Computed values

Calculations on tetragonal CsGeO (#139) with DFT (PBEsol) yield a volume of 30.0 Å³ per atom.
Calculations on trigonal Ti$_{3}$S$_{4}$SeTe (#156) with DFT-LDA yield a volume of 18.9 Å³ per atom.
With HSE06+D3, we obtain for tetragonal silicon(IV) selenide (#140) a volume of 32.8 Å³ per atom. Experimentally, SiSe2 (Ibam) has a volume of 28.28 Å³/atom (diffraction).
Calculations on W2CoPt (Pmmm) with r2SCAN-L yield a volume of 14.5 Å³ per atom.
Calculations on Ca2RuIrO6 (C2/m) with vdW-DF-cx (remark: doubtful) yield a volume of 11.2 Å³ per atom.
With r2SCAN+D3(BJ), we obtain for trigonal Mo$_{3}$ZrS$_{6}$Te$_{2}$ (#156) a volume of 20.6 Å³ per atom.
With TPSS, we obtain for monoclinic BiSr$_{2}$SbO$_{4}$BrCl (#6) a volume of 22.6 Å³ per atom.
Calculations on LiMgPdSn (P-42m) with r2SCAN meta-GGA yield a volume of 17.0 Å³ per atom. Experiment gives LiMgPdSn (F-43m) a volume of 16.54 Å³/atom (diffraction).